Computed values

Experiment gives NiBi (P63/mmc) a formation enthalpy of -7.4 kJ/mol, or -0.03835 eV/atom (298.15 K, solution calorimetry in liquid Bi). According to r2SCAN+rVV10, NiAs-type NiBi (P63/mmc) has a formation energy of 0.00 eV per atom. At the r2SCAN level, GeInNi2 (P21/m, monoclinic) shows a formation energy of -0.20 eV per atom. According to HSE06, AsAu2CuS4 (I-42m, tetragonal) has a formation energy of -0.01 eV per atom. According to r2SCAN, Y2Co2Cu (Immm) has a formation energy of -0.11 eV per atom. According to r2SCAN+rVV10, AlGeLiS4 (I-4, tetragonal) has a formation energy of -1.00 eV per atom. According to HSEsol, Ga7Al8BiSb16 (P1) has a formation energy of -0.19 eV per atom. According to r2SCAN, Ba2Br2Te (P-3m1, trigonal) has a formation energy of -2.36 eV per atom. According to r2SCAN+rVV10, As2CuEr (P4/nmm, tetragonal) has a formation energy of -0.95 eV per atom. At the r2SCAN+rVV10 level, Ag2O3Te (P21/c, monoclinic) shows a formation energy of -0.67 eV per atom. At the r2SCAN+U level, NiO6V2 (C2/c, monoclinic) shows a formation energy of -2.11 eV per atom. According to r2SCAN+rVV10, Sn2(BF4)F3 (P21/c) has a formation energy of -2.73 eV per atom. At the r2SCAN+U level, O6VY3 (R-3, rhombohedral) shows a formation energy of -3.60 eV per atom. According to r2SCAN+rVV10, CdSc2Te4 (Fd-3m, cubic) has a formation energy of -1.17 eV per atom. At the r2SCAN+rVV10 level, GaGdNi2 (Pmma, orthorhombic) shows a formation energy of -0.53 eV per atom. According to r2SCAN+rVV10, HgMgSSe (P3m1, trigonal) has a formation energy of -0.88 eV per atom. According to r2SCANh, Rb4BiGa(IO3)10 (C2) has a formation energy of -0.70 eV per atom. According to r2SCAN, Mg4SSe2Te (P-4m2, tetragonal) has a formation energy of -1.39 eV per atom. At the r2SCAN level, Ga3Mo2Zn9 (P-3m1, trigonal) shows a formation energy of -0.12 eV per atom. At the r2SCAN level, CdCsInTe3 (Cmcm, orthorhombic) shows a formation energy of -0.71 eV per atom. At the r2SCANh level, In7O28ScSi8 (C2, monoclinic) shows a formation energy of -2.65 eV per atom. According to r2SCAN+rVV10, LiSr2Hg (Amm2) has a formation energy of -0.30 eV per atom. At the r2SCAN+rVV10 level, Bi4S5Te (C2/m, monoclinic) shows a formation energy of -0.29 eV per atom. According to r2SCAN, Cu7ReS8Se4Sn4 (P1, triclinic) has a formation energy of -0.31 eV per atom. At the r2SCAN+rVV10 level, Ca2Cu2Zn15 (R-3m, rhombohedral) shows a formation energy of -0.19 eV per atom.